Computed values

## TaCrIr10 (C2/m)
r2SCAN+rVV10 results
mean density of states in a window of roughly ±0.4 eV centred on E$_F$: 0.720 states/eV per atom
spin polarization around the Fermi energy: 13.51 %
largest single-site spin moment (m$_{max}$): 2.369 Bohr magnetons

## BeZn$_3$Te$_4$ (beryllium zinc telluride) (No. 215), -1.5% (001) biaxial strain
r²SCAN results
static k value: 9.9

## Sc-Hf-Ru compound Sc$_4$HfRu (No. 123)
PET-MAD-S 1.6 (machine-learned potential) results
VRH shear modulus G: 36.32 GPa
polycrystalline Young's modulus (Hill): 91.48 GPa
elastic stiffness c11: 151.7 GPa
elastic stiffness c12: 11.48 GPa
elastic stiffness c13: 42.28 GPa
elastic stiffness c33: 83.49 GPa

## Pd-Cu-Sn compound Pd$_2$CuSn$_4$ (No. 166), under an applied pressure of 2 GPa
PET-OMAD-S (machine-learned potential) results
remark: without LO-TO splitting
highest phonon wavenumber at q = 0 (without LO–TO splitting): 235 cm⁻¹

## BaPtZn$_2$Ge (barium platinum zinc germanide) (No. 107)
BLYP results
mean density of states in a window of roughly ±0.2 eV centred on E$_F$: 0.454 states/eV per atom

## Ti$_2$N (titanium nitride) (No. 194)
r²SCAN results
E$_{form}$: -1.02 eV atom⁻¹
measured: Ti2N (P42/mnm): formation enthalpy -397.4 kJ/mol (handbook value quoted as experimental)

## Ga4Al3N7 (R3m)
HISS results
theoretical lowest direct bandgap: 4.445 eV
direction-averaged hole mass m$_h$ (harmonic mean): 0.705 m_e

## wurtzite AlP (No. 186)
PET-OMat-S (machine-learned potential) results
atomic volume: 20.9 Å³/atom

## La-Au-Zn-Al compound LaAuZnAl$_2$ (No. 119)
HSE results
elastic stiffness c33: 141.0 GPa
elastic stiffness c44: 48.50 GPa
ν$_{VRH}$: 0.267
polycrystalline longitudinal sound velocity: 4.501 km s⁻¹
transverse elastic wave velocity in the polycrystal: 2.537 km s⁻¹
Debye temperature from elastic constants: 306.2 K

## Hf-Ti-Mn-Ni compound HfTiMnNi (No. 99)
OFR2 results
atomic volume: 14.2 Å³/atom

## FeGaGe (F-43m)
GGA-PBEsol results
remark: without LO-TO splitting
highest phonon wavenumber at q = 0 (without LO–TO splitting): 224 cm⁻¹

## Ca2HgZnSe4 (R3m)
HSE results
theoretical lowest direct bandgap: 1.415 eV
direction-averaged hole mass m$_h$ (harmonic mean): 0.343 m_e